Computed values

crystal	space group	case	measured	theory	formation enthalpy [eV per atom]
germanium disulfide	P4_2/nmc	-	GeS2 (phase not stated): formation enthalpy -125.4 kJ/mol (298 K)	r2SCAN+rVV10	-0.38
gallium monoxide	C2/m	treated as non-magnetic	-	r2SCAN meta-GGA	-1.54
Na3Sr2Th3F18	I-43m	-	-	r2SCAN meta-GGA	-4.04
Hf2Si3Te	Cmcm	-	-	r2SCAN+rVV10	-0.70
ordered Ba0.5Sr1.5FeTiO6	P4/mmm	-	-	r2SCAN+U	-2.82
ZnGa2SiN4	Pmn2_1	-	-	r2SCAN meta-GGA	-0.81
W3TeS5	P-62m	-	-	r2SCAN+rVV10	-0.76
SrAu2O2	I4_1/amd	-	-	r2SCAN meta-GGA	-1.23
HgZnSbI	Pmma	-	-	HSE06+D3	-0.21
MnCoNiGa	P4/nmm	-	-	r2SCAN meta-GGA	-0.35
Sc2CoGa	Fm-3m	no spin	-	r2SCAN meta-GGA	-0.40
Sr2CaO3	Fddd	-	-	r2SCAN+rVV10	-3.10
RbCa23Zr3TaO32	Cm	-	-	r2SCAN0	-3.27
NaLi2Ti4Nb4Ga9	P4/nmm	-	-	r2SCAN+rVV10	-0.37
Ni30OsSi9	Cm	-	-	r2SCAN meta-GGA	-0.35
Cs4LiAg3Te2S2	P2	-	-	HSE06+D3	-0.88
Mn9Au2Al5	P4mm	-	-	r2SCAN meta-GGA	-0.23
Hg3Ti5Br10	Cm	-	-	rev-vdW-DF2	-0.94
Sr5Pb3F	I4/mcm	-	-	r2SCAN meta-GGA	-1.31
WCoB3	Cmcm	-	-	r2SCAN meta-GGA	-0.20
V6Cu7Al	C2/m	-	-	r2SCAN meta-GGA	-0.02
inverse spinel nickel gallate	P4_122	-	-	r2SCANh	-1.98
La2Mo3O12	P-421m	-	La2Mo3O12 (monoclinic, C2/c): formation enthalpy -4324 kJ/mol	r2SCAN meta-GGA	-2.72
W8MnAl	Cmmm	-	-	r2SCAN meta-GGA	0.01
calcium nitride	P-1	-	Ca3N2 (Ia-3): formation enthalpy -431 kJ/mol (298 K, Barin thermochemical tables)	r2SCAN meta-GGA	-0.90
CaZnZrF8	I-4	-	-	HSE06 hybrid DFT	-3.56
MgTaAs2	P6_3/mmc	-	-	r2SCAN meta-GGA	-0.57
Li2HgSiTe2S2	C2	-	-	r2SCAN meta-GGA	-0.75
CsHf6Zr3N12	C2/m	-	-	r2SCAN meta-GGA	-1.72
Ba2CeNbN4	P4/nmm	-	-	r2SCAN meta-GGA	-1.27
Zn2Ga2S5	P1	-	-	r2SCAN meta-GGA	-0.88
Sn7Ge15IrO44(AsO4)	P1	-	-	r2SCANh	-1.70